Computed values

We ran AM05 on Cr3C2N (No. 189) (remark: doubtful) and found that its theoretical band gap is 0.00 eV.
We ran PBE+D3(BJ) on beta-GaS (P63/mmc) (+1.5% biaxial strain in the (0001) plane) (remark: without LO-TO splitting) and found that its highest Γ-point phonon frequency is 349 1/cm. Experimentally, unstrained GaS (hexagonal layered, P63/mmc) has a highest zone-centre phonon of 360 cm⁻¹ (300 K, Raman spectroscopy).
When Ga5PbP4 (No. 160) is calculated with DFT (PBE), the ΔE_f is -0.29 eV atom⁻¹.
When GaAl5N6 (P31m) is calculated with GW (G0W0 from PBEsol), the theoretical smallest direct gap is 5.142 eV.
When Sc2ZnO4 spinel is calculated with DFT (PBE), the hole effective mass (harmonic mean over directions) is 0.950 m_0, the modulus of rigidity (Hill average) is 73.94 GPa, the Young's modulus E in the Hill approximation is 190.1 GPa, the C11 is 224.4 GPa and the C12 is 109.5 GPa.
We ran PW91 on AgCl (F-43m) (remark: doubtful: it includes the strain energy of another functional's geometry) and found that its ΔE (vs. Cmcm phase) is -53.76 meV/atom.
We ran DFT (PBEsol) on CdB2CGe (No. 46) (P = 9 GPa) and found that its near-Fermi-level density of states (DOS, window half-width ≈ 0.2 eV) is 0.223 states/eV per atom.
When InSc3Y3N7 (No. 160) (+1.5% [0001] uniaxial strain) is calculated with DFT (PBE) (remark: doubtful), the hole effective mass (harmonic mean over directions) is 0.426 m_0.
We ran DFT (r2SCAN) on Sn2WZrSe4S4 (No. 12) ((100) plane strained biaxially by +0.75%) and found that its theoretical band gap is 0.00 eV.
When Cs4Si3Te3 (No. 42) is calculated with LAK, the near-Fermi-level density of states (DOS, window half-width ≈ 0.2 eV) is 0.312 states/eV per atom.
We ran DFT (PBE) on Ti2Ni2N3F3 (No. 146) (remark: doubtful: the gap is so narrow that the bands may be inverted) and found that its hole effective mass (harmonic mean over directions) is 3.700 m_0.
When ZrLu (No. 8) (-2.4% [010] uniaxial strain, lateral dimensions fixed) is calculated with DFT (PBEsol), the mean NN distance is 3.144 Å, the shortest center-to-vertex distance in the Zr coordination polyhedron is 3.119 Å and the distance from Zr to its farthest first-shell neighbor is 3.355 Å.
When Sn3ZrSe8 (No. 164) is calculated with PBE+D3(BJ), the unit-cell parameter a is 7.643 Å, the lattice constant c is 5.983 Å, the density ρ is 5.921 g/cm^3, the mean NN distance is 2.708 Å, the shortest center-to-vertex distance in the Se coordination polyhedron is 2.706 Å and the distance from Se to its farthest first-shell neighbor is 2.741 Å.
We ran PET-MAD-S 1.6 (machine-learned potential) on ordered Cd0.2Hg0.8S (No. 160) and found that its wavenumber of the lowest-lying optical phonon at the Brillouin zone centre (negative if imaginary) is 16.69 1/cm.
When A15 Mo3Si (Pm-3n) is calculated with DFT (PBE), the mean atomic volume is 14.8 Å³ per atom. In the lab, it shows a volume of 14.58 Å³/atom (diffraction).
When rock-salt InP (Fm-3m) is calculated with DFT (LDA), the mean atomic volume is 20.0 Å³ per atom. When InP (F-43m) is measured, the volume is 25.41 Å³/atom (diffraction).
When Sn3Ge3Si2 (P3m1) (at 1.5 GPa) is calculated with hybrid DFT (HSE06) (remark: doubtful: the k-points may have missed a band edge, or a crossing of bands), the theoretical band gap is 0.16 eV.
When Al2Au2Th (No. 129) ((110) plane strained biaxially by -0.75%) is calculated with DFT (PBEsol) (remark: without LO-TO splitting), the highest Γ-point phonon frequency is 353 1/cm.
When Mn3Sr2BaO9 (No. 164) is calculated with PET-OMat-S (machine-learned potential) (remark: not the ground state), the bulk elastic modulus is 114 GPa.
We ran DFT (LDA) on SnBr4 (No. 14) (sheared by +0.75% between the [010] and [001] axes) (remark: doubtful) and found that its hole effective mass (harmonic mean over directions) is 2.175 m_0.
We ran DFT (PBE) on Al6Co2Pt (No. 123) (P = 4 GPa) and found that its mean atomic volume is 15.4 Å³ per atom.
When BeF2 (Fm-3m) is calculated with GW (G0W0 from PBE), the theoretical band gap is 9.28 eV.
We ran DFT (PBEsol) on Hf6CoNi3Si6 (Cm) (+0.75% biaxial strain in the (001) plane) and found that its unit-cell parameter a is 9.855 Å, its b lattice parameter is 3.831 Å, its lattice constant c is 12.70 Å, its density ρ is 10.22 g/cm^3, its mean NN distance is 2.436 Å and its shortest center-to-vertex distance in the Si coordination polyhedron is 2.253 Å.
When CuSbOS (R3m) is calculated with DFT (PBEsol) (remark: doubtful), the hole effective mass (harmonic mean over directions) is 0.534 m_0.